Computed values

Compound, Space group, experiment, Functional, Bulk modulus by the RPA [GPa]
InPt2Y, "P63/mmc, No. 194", -, the RPA on the bulk modulus (on r2SCAN's orbitals), 132.9
AlLa3O6, "Cmc21, No. 36", -, the RPA on the bulk modulus (on r2SCAN's orbitals), 124.5
InSn3Te4, P4/mmm, -, the RPA on the bulk modulus (on r2SCAN's orbitals), 46.6
CuRh2Ti, "P4/mmm, No. 123", -, the RPA on the bulk modulus (on r2SCAN's orbitals), 210
beta-Mg2Si, -, bulk modulus 55 GPa, the RPA on the bulk modulus (on r2SCAN's orbitals), 56.8
ordered inverse spinel TiMg2O4, -, "TiMg2O4 (cubic inverse spinel, Fd-3m): bulk modulus 148 GPa (powder, 300 K, high-pressure XRD)", the RPA on the bulk modulus (on r2SCAN's orbitals), 161
ordered Hf0.75Ti0.25N, "R-3m, No. 166", -, the RPA on the bulk modulus (on r2SCAN's orbitals), 273
ordered ZnSe0.25S0.75, "I-42m, No. 121", -, the RPA on the bulk modulus (on r2SCAN's orbitals), 76
anti-CdI2-type Ti2O, -, -, the RPA on the bulk modulus (on r2SCAN's orbitals), 189
AuRuSc2, "Fm-3m, No. 225", -, the RPA on the bulk modulus (on r2SCAN's orbitals), 135.8
ScAu2Al, Fm-3m, -, the RPA on the bulk modulus (on r2SCAN's orbitals), 134.1
B2 ScIr, Pm-3m, -, the RPA on the bulk modulus (on r2SCAN's orbitals), 184
GaTi3C, "Cmcm, No. 63", -, the RPA on the bulk modulus (on r2SCAN's orbitals), 150
CuZn2GaTe4, I-42m, -, the RPA on the bulk modulus (on r2SCAN's orbitals), 54.1
AlAgTe2, "I-42d, No. 122", -, the RPA on the bulk modulus (on r2SCAN's orbitals), 49.6
ordered YTe0.5Se0.5, "R3m, No. 160", -, the RPA on the bulk modulus (on r2SCAN's orbitals), 73.9